DFT results

1. Ni3In2Sb [P3m1, trigonal]: r2SCAN shear modulus 53 GPa, Young's modulus 138 GPa
2. Ga7AlP8 [F-43m, cubic], Ga-site vanadium: r2SCAN, against HSE06's band edges defect's donor level, below the conduction-band bottom 2.20 eV, defect's deepest level, from the nearer band edge 0.49 eV, defect's acceptor level, above the valence-band top 1.78 eV
3. SrAl2O4 (strontium aluminate) [C2, monoclinic], (001)-oriented surface: r2SCAN surface energy 1.3 J/m²
4. BPH [P63mc, hexagonal]: r2SCAN formation energy -0.3 eV per atom
5. Mg13Cd7Zn14SnSe35 [P1, triclinic]: HSEsol net magnetic moment 0.0 μB per atom
6. Ac11Cr4ThN20 [P4]: r2SCAN volume 16 Å³ per atom
7. Hf2TiO6 [Cc, monoclinic]: r2SCAN net magnetic moment 0.0 μB per atom
8. La2MgGeO6 [R-3, rhombohedral]: a hybrid's calculation of manganese's light (HSE06 ΔSCF on r2SCAN+U's structure, scaled to measurement) energy of Mn²⁺'s emission 1.6 eV
9. Ag7AuSi2O8 [P1, triclinic]: r2SCAN density 7.16 g/cm³, energy above competing phases 22 meV/atom, cohesive energy 4.16 eV/atom
10. ThTe2 (thorium ditelluride) [Pnma, orthorhombic]: r2SCAN volume 37 Å³ per atom
11. pyrochlore Er2Pt2O7, (110)-oriented surface: r2SCAN (remark: 4f levels left out) ionization potential 4.5 eV
12. Au2Ta12N11 [P63/mmc, hexagonal]: r2SCAN surface energy of the lowest termination of the easiest face at the N-rich limit 0.74 J/m², work function of the lowest termination of the easiest face at the N-rich limit 4.71 eV
13. La2SnO [P21/c, monoclinic]: r2SCAN shear modulus 14 GPa, Young's modulus 37 GPa
14. Cu2Ti6O13 [C2/m, monoclinic]: r2SCAN net magnetic moment 0.0 μB per atom
15. Nb3GaSi5 [P3121, trigonal]: r2SCAN, from the Fermi surface mean plasma frequency 3.13 eV
16. Pd4AgHg3 [Cmmm, orthorhombic]: r2SCAN shear modulus 39 GPa, Young's modulus 107 GPa